DFT results

DFT-PBE run on Mg1 O3 Zn2 in No. 8 finished: formation energy per atom = -1.82 eV atom⁻¹
RPBE+D3 run on CdO in F-43m, (110) surface, 10.9 Å film finished: ionisation energy = 5.56 eV
DFT-r2SCAN run on monoclinic KO₃Cl(010) surface in No. 11, 8.4 Å film finished: ionisation energy = 6.93 eV
PBE+D3(BJ) run on BiSb3SeTe5 in Cm finished: average spacing between adjacent layers = 9.902 angstrom
rev-vdW-DF2 run on FeCoSeTe in Pmm2 finished: mean atomic volume = 19.6 Å³/atom
optB86b-vdW run on tungsten sulfide selenide in No. 12, 2D sheet, 3 layers finished: calculated direct gap Eg,dir = 1.418 eV [experimental value: WSeS (alloy, P63/mmc): optical gap 1.77 eV (1 layer, micro-photoluminescence peak)]
revPBE+D3(BJ) run on GeSiN2O in Cm, neutral Ge vacancy, 30-atom cell, from the pure elements (remark: doubtful: it includes the strain energy of another functional's geometry) finished: formation energy E_f = 9.25 eV
rev-vdW-DF2 run on copper iron diselenide in No. 129, Co_Cu defect, 12.5% Co finished: D(E) averaged from about 0.4 eV below to about 0.4 eV above EF = 0.875 states/eV per atom, spin polarization near EF = -9.43 %, net spin magnetization integrated over the cell = 2.96 Bohr magnetons, largest atomic spin magnetic moment = 1.480 Bohr magnetons
DFT-PBEsol run on elemental silicon-I(311) surface, 9.8 Å film, hydrogen-capped finished: ionisation energy = 4.96 eV
DFT-PBE run on tin(IV) oxide(0001) surface in No. 152, 8.3 Å film finished: ionisation energy = 7.58 eV [experimental value: SnO2 (P42/mnm): ionisation energy 7.9 eV (valence band maximum relative to vacuum)]
rev-vdW-DF2 run on WMoTe4 in Pmn21, sheet, 2 layers finished: D(E) averaged from about 0.2 eV below to about 0.2 eV above EF = 0.205 states/eV per atom
DFT-r2SCAN run on Li2Pd3Pt9Cd2 in Fmm2 finished: D(E) averaged from about 0.4 eV below to about 0.4 eV above EF = 0.719 states/eV per atom, energy relative to the composition-weighted average of LiPt₆Cd and LiPd₆Cd in their P4/mmm forms = -3.380 meV/atom